Computed values

Formula & Symmetry & System & Method & Volume [Å³ per atom] & measured \\
\hline
VTlF3 & Pm-3m, no. 221 & - & HSE06 hybrid DFT & 15.0 & - \\
Ti4IrRh & P4/mmm, no. 123 & - & HISS & 15.0 & - \\
La2InGe & P4/mmm, no. 123 & - & r2SCAN meta-GGA & 28.3 & - \\
ordered Ta1.5Nb1.5Pt & Pmm2, no. 25 & - & MACE-MPA-0 (machine-learned potential) & 17.3 & - \\
Ca2NF & R-3m & - & DFT (PBEsol) & 15.1 & - \\
δ′-niobium(III) nitride & - & (11-20)-plane biaxial strain: +0.5% & r2SCAN meta-GGA & 10.7 & unstrained NbN (P63/mmc): volume = 10.55 Å³/atom (diffraction) \\
LuSb2O4Cl & P4/mmm, no. 123 & (100)-plane biaxial strain: +1.6% & r2SCAN+D3(BJ) & 15.4 & - \\
BaMgAl2Ga & F222, no. 22 & - & DFT-LDA & 23.4 & - \\
NbWSSe3 & P3m1, no. 156 & under 2 GPa & rev-vdW-DF2 & 20.0 & - \\
InGaAsBi & P-4m2, no. 115 & - & PET-OMat-S (machine-learned potential) & 31.6 & - \\
idealized high-cristobalite gallium(III) phosphate & - & - & MACE-MPA-0 (machine-learned potential) & 19.2 & GaPO4 (P3121): volume = 12.60 Å³/atom (173 K, diffraction) \\
sodium triniobate & C2/c, no. 15 & - & r2SCAN meta-GGA & 12.2 & NaNb3O8 (Pmmn): volume = 14.05 Å³/atom (diffraction) \\
BaPd2Al3 & P6/mmm, no. 191 & - & PET-OMAD-S (machine-learned potential) & 19.6 & - \\
Pb2Sn2CdTe5 & P3m1, no. 156 & - & DFT (PBEsol) & 33.1 & - \\
Ta3Mo2 & I4/mmm, no. 139 & - & PET-OMat-S (machine-learned potential) & 17.1 & - \\
lithium azide & R-3m, no. 166 & - & MS-PBEl & 11.6 & - \\